formula; symmetry; case; functional; remark; volume [A^3/atom]; experimental value
Ti3Al3C5; P63/mmc; -; r2SCAN; -; 11; -
rhombohedral LuLiCs2Cl6; R-3m; -; MACE-MPA-0 (machine-learned potential); -; 30; -
tetragonal Cu2SrSb2; P-4m2; -; PBE; -; 25; -
orthorhombic ReMo3S8; Imm2; pressurized to 1 GPa; GFN1-xTB (tight binding); doubtful: it relaxed to a cell whose proportions differ from the given one's by over 8%; 17; -
monoclinic InSe; -; pressurized to 1.5 GPa; PBEsol+D3; doubtful; 24; -
monoclinic ordered Ga0.5Al0.5P0.75As0.25; Cm; uniaxial strain ∥ [001]: +1%; PET-OMAD-S (machine-learned potential); -; 21; -
cubic ZrSiO4; F-43m; -; MACE-MPA-0+D3(BJ) (machine-learned potential); -; 24; ZrSiO4 (I41/amd): volume = 10.88 Å³/atom (diffraction)
GaAl2BN4; P-6m2; at 3 GPa; MACE-MPA-0+D3(BJ) (machine-learned potential); -; 10; -